Computed values

EuTl3 (P63/mmc) was studied in r²SCAN+rVV10, where its volume equals 27.8 Å³ per atom. Experiment gives EuTl3 (Pm-3m) a volume of 26.26 Å³/atom (diffraction). Within r2SCAN meta-GGA, orthorhombic Pt5Mn (Cmmm) is found to have a largest atomic moment of 4.09 μB, a magnetisation of 0.67 T, a size of the spin polarisation at Fermi level of 23 % and a lead of parallel spins over the best other order of 5 meV per magnetic atom. Within r²SCAN+rVV10, LaMn2GeN (Cmcm) is found to have a formation energy of -0.92 eV per atom. Within G0W0 from HSE06, As2Te2S (R-3m) (start: HSE06) is found to have a least direct gap by G0W0 from HSE06 of 1.06 eV and an excess of the least direct gap over the band gap by G0W0 from HSE06 of 0.08 eV. monoclinic Ta4PdCo2Se12 (C2/m) was studied in r²SCAN+rVV10, where its formation energy equals -0.77 eV per atom. Within r²SCAN+rVV10, the (211) surface of tetragonal SnCd2SiP4 (I-4) is found to have a surface energy of 0.95 J/m². The (001) surface of tetragonal PdNiGe (P4/nmm) was studied in r2SCAN meta-GGA, where its adsorption energy of whole CO2 in r2SCAN equals -0.16 eV. A neutral O vacancy in alpha-Li2IrO3 (C2/m) was studied in r2SCAN meta-GGA, where its change of the net moment by a vacancy equals 0.00 μB. Y5Nb2O12 (P-1) was studied in r2SCAN meta-GGA, where its bulk modulus equals 160 GPa. Within r2SCAN meta-GGA, the (11-20) surface of rhombohedral PtBa4O6 (R-3c) is found to have a surface energy of 0.70 J/m². monoclinic FeZnGe2O6 (C2/c) was studied in HSE06 hybrid DFT, where its theoretical band gap equals 1.56 eV. Within r²SCAN+rVV10, Hg7Cd24AuTe32 (P-43m) is found to have a formation energy of -0.41 eV per atom. rhombohedral BiErO3 (R3c) was studied in r²SCAN+rVV10 (remark: with spin-orbit coupling), where its energy above competing phases equals 44 meV/atom. The (111) surface of cubic PtPd6Li (Fm-3m) was studied in RPBE, where its adsorption energy of H by RPBE equals -0.55 eV, its adsorption energy of O by RPBE equals 0.99 eV and its adsorption energy of H less that of O by RPBE equals -1.54 eV. Interstitial He in V4C (I41/amd) was studied in r2SCAN meta-GGA, where its binding energy of one added He atom equals -3.37 eV, its volume that one added He atom takes up equals 3.7 Å³ and its change of the cell's net moment with one He atom added equals 0.00 μB. cubic CaBa2TeO6 (Fm-3m) was studied in r²SCAN+rVV10, where its density equals 6.08 g/cm³, its energy above competing phases equals -99 meV/atom and its cohesive energy equals 5.34 eV/atom. In experiments on it, the density is 6.04 g/cm³ (perovskite-type, X-ray density). A Nb_Si center in open-framework silicon (Si24) (Cmcm) was studied in the study of a defect (r²SCAN, against HSE06's band edges), where its defect's formation energy in mid-gap, under the growth that favours it equals 4.41 eV and its defect's formation energy in mid-gap on its cheapest site, under the growth that favours it equals 4.41 eV. Within r2SCAN meta-GGA, cubic VCo2Si (Fm-3m) is found to have a magnetic moment of 0.75 μB per atom. monoclinic SrGeSe2 (P2_1/c) was studied in the study of doping limits (r²SCAN, against HSE06's band edges), where its p-type doping limit above the valence-band top equals -0.04 eV, its n-type doping limit below the conduction-band bottom equals 0.67 eV and its lower doping limit equals -0.04 eV. Within G0W0 from r²SCAN, hexagonal dysprosium indate (remark: 4f levels left out) is found to have a least direct gap by G0W0 from r2SCAN of 4.23 eV and an excess of the least direct gap over the band gap by G0W0 from r2SCAN of 0.28 eV. Within r2SCAN meta-GGA, tetragonal VNbBa2O6 (I4/mmm) is found to have a largest atomic moment of 1.42 μB, a magnetisation of 0.00 T, a size of the spin polarisation at Fermi level of 0.00 % and a lead of parallel spins over the best other order of -26 meV per magnetic atom. The (01-15) surface of rhombohedral In2Zr5C3 (R-3m) was studied in r2SCAN meta-GGA, where its surface energy equals 1.92 J/m². Within r2SCAN meta-GGA, orthorhombic Zn3AuCa4 (Pmm2) is found to have a volume of 25.9 Å³ per atom. KGaTe2 (I-42d) was studied in r²SCAN+rVV10, where its static permittivity that screens a point charge equals 10.9.